We ran DFT-r2SCAN on a Cu3In2GaSe6(100) slab in C2 and found that its surface energy γ is 0.7 J/m2.
We ran DFT-r2SCAN on Co2Si-type distrontium germanide and found that its enthalpy of formation is -0.7 eV/atom.
We ran r2SCAN+rVV10 on strontium aluminum fluoride in P21/c and found that its cell volume per atom is 12 Å^3/atom. Measurements on it find a volume of 12.76 Å³/atom (295 K, diffraction).
We ran r2SCAN+rVV10 on Ca3Ta6O11 in P-3m1 and found that its bulk modulus B_0 is 183 GPa.